Calculated properties

PET-OMat-S (machine-learned potential) run on GaAl5N6 (space group P3m1, trigonal) finished: mean atomic volume = 10.8 Å3/atom
PBEsol run on Sn3Si (space group P-4m2, tetragonal) finished: mean atomic volume = 30.7 Å3/atom
PBEsol run on Li4Mg2SiSn (space group Cmm2), +1% uniaxial strain along [001] finished: mean atomic volume = 17.4 Å3/atom
PBE run on lanthanum orthoferrite (LaFeO3) (remark: not the ground state) finished: mean atomic volume = 11.9 Å3/atom [observed: volume = 12.14 Å³/atom (275 K, diffraction)]
PET-MAD-S 1.6+D3(BJ) (machine-learned potential) run on marcasite-type RuSb2, (001)-plane biaxial strain: -1.2% finished: mean atomic volume = 20.8 Å3/atom [observed: unstrained RuSb2 (Pnnm): volume = 21.05 Å³/atom (diffraction)]
PBEsol run on NaLuS2 (space group R-3m, rhombohedral), +1.5% uniaxial deformation along [1-100] finished: mean atomic volume = 21.3 Å3/atom [observed: unstrained NaLuS2 (R-3m): volume = 21.49 Å³/atom (293 K, diffraction)]
GFN1-xTB (tight binding) run on Mo4S7Se (space group P3m1, trigonal) (remark: doubtful: it relaxed to a cell whose proportions differ from the given one's by over 8%) finished: mean atomic volume = 18.2 Å3/atom
PBE run on Ni2PbBi (space group Amm2) finished: mean atomic volume = 18.9 Å3/atom
PET-OMAD-S+D3(BJ) (machine-learned potential) run on matlockite-type BaFCl, pressurized to 4.5 GPa finished: mean atomic volume = 20.4 Å3/atom [observed: BaFCl (P4/nmm) at ambient pressure: volume = 23.25 Å³/atom (diffraction)]
PBEsol run on InBN2 (space group R3) finished: mean atomic volume = 12.3 Å3/atom
PBEsol run on ZrO2 (space group Pca21, orthorhombic), (001)-plane biaxial strain: -0.5% finished: mean atomic volume = 11.1 Å3/atom [observed: unstrained ZrO2 (Pca21): volume = 11.28 Å³/atom (diffraction)]
r2SCAN run on HgBa2Ca2Cu3O8 (space group P4/mmm, tetragonal) finished: mean atomic volume = 14.9 Å3/atom
PBEsol run on Ba3WO6 (space group R-3, rhombohedral), (0001)-plane biaxial strain: +1.6% finished: mean atomic volume = 18.3 Å3/atom
PBEsol run on LaPd2As2 (space group I4/mmm, tetragonal) finished: mean atomic volume = 19.0 Å3/atom
PBEsol run on Pt6GeSi2 (space group P-6, hexagonal), +2% uniaxial deformation along [0001] finished: mean atomic volume = 14.7 Å3/atom
PBEsol run on Fe6PtCo (space group P4/mmm), +1.5% biaxial strain in the (110) plane finished: mean atomic volume = 11.9 Å3/atom